First-principles data

At the rVV10 level, Sn3CdO4 (Amm2) (on the lattice of Sn3ZnO4) shows a density of states within about 0.2 eV of the Fermi level of 0.048 states/eV per atom.
According to HSE06 hybrid DFT, ordered Ga0.2Al0.8P (I-4m2, No. 119) has a calculated band gap of 2.26 eV.
At the r2SCAN meta-GGA level, CuHf (Pm-3m) (remark: doubtful) shows a net magnetic moment of 0.00 μB/atom.
When Ir1 Sn2 (Fm-3m) is measured, the volume is 21.22 Å³/atom (diffraction). According to r2SCAN meta-GGA, Ir1 Sn2 (C2/m, No. 12) has a volume of 20.8 Å³/atom.
When BN (hexagonal (layered), P63/mmc) is measured, the smallest direct gap is 6.42 eV (film, 300 K, photocurrent excitation spectroscopy). According to GW (G0W0 from PBE), c-BN ((111) plane strained biaxially by +1%) has a calculated smallest direct gap of 10.79 eV.
According to MACE-MPA-0 (machine-learned potential), Ge1 Mg2 O6 Zr1 (R3, No. 146) has a volume of 11.0 Å³/atom.
At the GAM level, Co1 Ta3 (Cmcm, No. 63) (lattice fixed to that of Ta3Rh) shows a density of states within about 0.2 eV of the Fermi level of 0.946 states/eV per atom, a spin polarisation near the Fermi level of 18.43 % and a largest spin moment on one atom of 1.491 μB.
According to GGA-PBEsol, ordered TiGe0.5Si0.5O4 (I-4, No. 82) (lattice fixed to that of Zr2GeSiO8) (remark: doubtful) has a mean electron effective mass of 2.18 m_e.
According to HSE06 hybrid DFT, ordered Sr0.5Ca0.5InAlTe4 (P422, No. 89) has a volume of 34.5 Å³/atom.
At the MS-PBEl level, Pt3 Se5 Te3 Zr1 (P3m1, No. 156) (shear strain of +2.25% between the [11-20] and [1-100] directions) shows a density of states within about 0.4 eV of the Fermi level of 0.295 states/eV per atom.
At the r2SCAN meta-GGA level, KNdO2 (R-3m) (+1% biaxial strain in the (10-10) plane) shows a largest spin moment on one atom of 2.677 μB, an energy relative to the unstrained cell of 0.956 meV/atom and a mean in-plane stress, positive in tension of 1.491 GPa.
According to GGA-PBEsol, Cd1 Cu2 Se2 Te2 Ti1 (Fmm2, No. 42) has a calculated band gap of 0.19 eV.